Calculated properties

GGA-PBEsol predicts that Li₂ZnGeSe₄ in I-4 has a mean atomic volume of 23.0 Å³ per atom. When Li2ZnGeSe4 (Pc) is measured, the volume is 23.15 Å³/atom (296 K, diffraction). r²SCAN predicts that a (102)-oriented surface of Li₈Cr₃Si₆F₆ in I4/mmm (remark: perhaps lowered by a distortion) has an E_surf of 1.32 J/m^2. r²SCAN predicts that intermetallic GdMnNiCu₃ in Amm2 has a B0 of 116 GPa. HSE gives Cd2In3AlGe2P8 in P-4 a computed bandgap of 1.83 eV. HSE predicts that SrB2O4 in P21/c has a computed bandgap of 8.09 eV. r²SCAN gives ordered In₀.₂₅Ga₀.₇₅N in Cmc2₁ a magnetic moment per atom of 0.00 μB/atom. r²SCAN predicts that L12 AgAu₃ in Pm-3m has a formation energy per atom of -0.06 eV/atom. r²SCAN gives radium technetium oxide (RaTcO₃) in Pm-3m a mean atomic volume of 13.6 Å³ per atom.